HSE06 predicts that monoclinic BeGe4O9 [Pm, No. 6] has a computed band gap of 4.18 eV.
r2SCAN gives triclinic SrNi9 [P-1, No. 2] a density of 6.97 g/cm³, an energy above competing phases of 47 meV/atom, a cohesive energy of 4.33 eV/atom and a states at Fermi level of 0.96 per eV per atom.
r2SCAN gives hexagonal TlAlO3 [P63/mmc, No. 194] a magnetic moment of 0.00 μB/atom.
Boltzmann equation in PET-MAD, on a structure that the potential relaxed and DFT didn't gives cubic K7NaGe6Si2 [Pa-3, No. 205] (temperature: 300) a mean lattice thermal conductivity at 300 K by the Boltzmann equation in a learned potential of 0.48 W/(m K), a lattice thermal conductivity in its best direction at 300 K by the Boltzmann equation in a learned potential of 0.48 W/(m K), a lattice thermal conductivity in its worst direction at 300 K by the Boltzmann equation in a learned potential of 0.48 W/(m K), a ratio of the best direction's lattice thermal conductivity to the worst's at 300 K by the Boltzmann equation in a learned potential of 1.00, a mean lattice thermal conductivity with one isotope of each element at 300 K by the Boltzmann equation in a learned potential of 0.49 W/(m K) and a mean width of the phonons, as a share of their frequency, at 300 K by the Boltzmann equation in a learned potential of 3.67 %.
DD-RSH-CAM with spin-orbit coupling gives BaSr3Sc2Ga2O10 [P1] a computed band gap of 5.98 eV.
Experiment gives SiAs (C2/m) a band gap of 1.45 eV (powder, diffuse reflectance). HSE06 gives monoclinic SiAs a computed band gap of 1.52 eV.
r2SCAN predicts that rhombohedral InS [R3m, No. 160] has a magnetic moment of 0.00 μB/atom.
HSE06 gives monoclinic IrP3O9 [Cc, No. 9] a volume of 12.3 Å³/atom.
r2SCAN gives orthorhombic LuBO3(112) surface [Imma, No. 74] a surface energy of 0.05 J/m2.
Experimentally, GdB2 (P6/mmm) has a density of 7.92 g/cm³ (hexagonal, theoretical density). r2SCAN gives AlB2-type GdB2 a density of 7.96 g/cm³, an energy above competing phases of 64 meV/atom, a cohesive energy of 5.99 eV/atom and a states at Fermi level of 0.42 per eV per atom.
the Boltzmann equation for a metal (on r2SCAN's electron-phonon coupling, with PBEsol's spin-orbit correction) gives hexagonal Pt3InGa2 [P6/mmm, No. 191] (spin-orbit: if heavy) a phonon-limited resistivity at 300 K in r2SCAN, with any correction for spin-orbit coupling of 15.54 μΩ cm, a phonon-limited resistivity at 300 K along the best direction in r2SCAN, with any correction for spin-orbit coupling of 6.27 μΩ cm, a ratio of the highest to the lowest resistivity by direction in r2SCAN, with any correction for spin-orbit coupling of 9.52, a mean free path of electrons at 300 K in r2SCAN, with any correction for spin-orbit coupling of 8.8 nm, a Drude lifetime of the electrons at 300 K in r2SCAN, with any correction for spin-orbit coupling of 9.4 fs and a resistivity at 300 K of a square wire 8 nm wide in r2SCAN, with any correction for spin-orbit coupling of 9.7 μΩ cm.
r2SCAN gives Sr3NdO4 [Pm-3m] a density of 5.87 g/cm³, an energy above competing phases of 66 meV/atom and a states at Fermi level of 0.20 per eV per atom.
r2SCAN gives monoclinic Sr2Sb2O5(001) surface [P21/m, No. 11] an ionization potential of 5.22 eV.
Boltzmann equation in r2SCAN+rVV10 gives orthorhombic Sn3TeSe2 [Pnma, No. 62] (temperature: 300) a mean lattice thermal conductivity at 300 K by the Boltzmann equation in r2SCAN of 1.11 W/(m K), a lattice thermal conductivity in its worst direction at 300 K by the Boltzmann equation in r2SCAN of 0.54 W/(m K), a ratio of the best direction's lattice thermal conductivity to the worst's at 300 K by the Boltzmann equation in r2SCAN of 3.62, a mean width of the phonons, as a share of their frequency, at 300 K by the Boltzmann equation in r2SCAN of 1.88 % and a share of the lattice thermal conductivity that is tunnelling between modes at 300 K by the Boltzmann equation in r2SCAN of 10.73 %.
HSE06 gives orthorhombic MgTi10WO24 [Immm, No. 71] a computed band gap of 3.27 eV.
r2SCAN, of the electrons alone, at long wavelengths predicts that monoclinic Ba3Be4Si4B4O21 [Pc, No. 7] has a birefringence of 0.009 and a refractive index of 1.729.
In the lab, PbTiO3 (P4mm) shows a density of 7.9 g/cm³ (single crystal). HSE06 gives pre-perovskite PbTiO3 [I4/m, No. 87] a computed least direct gap of 3.61 eV, a density of 6.80 g/cm³ and an energy above competing phases of -18 meV/atom.
r2SCAN predicts that hexagonal Re2B(10-11) surface [P63/mmc, No. 194] has a surface energy of 3.47 J/m2.
r2SCAN predicts that monoclinic Na2GeSi3P6 [C2, No. 5] (temperature: 300) has a lattice thermal conductivity in its best direction at 300 K by the Boltzmann equation in r2SCAN of 1.42 W/(m K), a mean lattice thermal conductivity with one isotope of each element at 300 K by the Boltzmann equation in r2SCAN of 1.10 W/(m K), a share of the heat-carrying phonons' scattering that is by four-phonon collisions at 300 K by the Boltzmann equation in r2SCAN of 24.4 %, a free path beyond which half of the heat is carried at 300 K by the Boltzmann equation in r2SCAN of 6.1 nm, a lattice thermal conductivity along a at 300 K by the Boltzmann equation in r2SCAN of 1.42 W/(m K) and a lattice thermal conductivity along b at 300 K by the Boltzmann equation in r2SCAN of 1.37 W/(m K).
r2SCAN+U gives monoclinic ZnNi2SeO6 [Cm, No. 8] a shear modulus of 44.9 GPa and a Young's modulus of 118 GPa.
r2SCAN gives rhombohedral CdHfN2(10-14) surface [R-3m, No. 166] a surface energy of 1.09 J/m2.
r2SCAN+rVV10 with the gap of HSE06, with independent particles gives tetragonal CdZnSn2Sb4 [I-4, No. 82] a film's extinction coefficient k at 193 nm of 2.29 and a film's refractive index n at 193 nm of 0.97.
r2SCAN0 predicts that orthorhombic Rb2HfO3 [Cmc21, No. 36] has an electronic permittivity of 2.47, a lowest optical vibration at Γ of 54 cm⁻¹ and a highest vibration at Γ, with the longitudinal shift of 822 cm⁻¹.
r2SCAN+rVV10 gives PbBiTeI3 [P-4m2] a density of 6.19 g/cm³, an energy above competing phases of 12 meV/atom and a cohesive energy of 2.65 eV/atom.
r2SCAN+rVV10 predicts that hexagonal InAlO3(21-30) surface [P63/mmc, No. 194] has a surface energy of 1.65 J/m2.
r2SCAN gives tetragonal KNaCuAsSe4 [I-4, No. 82] an electronic permittivity by r2SCAN of 7.48.
r2SCAN+rVV10 predicts that NaCaSnBrCl4 [P21/c] has a shear modulus of 13 GPa and a Young's modulus of 33 GPa.
r2SCAN predicts that monoclinic BiScO4 [P2/c, No. 13] has an electronic permittivity by r2SCAN of 5.45.
r2SCAN predicts that monoclinic Ti2MoC2 [C2/m, No. 12] has a density of 6.06 g/cm³, an energy above competing phases of 126 meV/atom, a cohesive energy of 6.70 eV/atom and a states at Fermi level of 0.51 per eV per atom.
r2SCAN+rVV10 gives HfGe4S6 [R3c] a formation energy of -0.49 eV/atom.
r2SCAN gives orthorhombic La3BiO7 [Cmcm, No. 63] a shear modulus of 62 GPa and a Young's modulus of 159 GPa.
r2SCAN+rVV10 predicts that orthorhombic ZrNb5InSb [Pmm2, No. 25] has a formation energy of -0.21 eV/atom.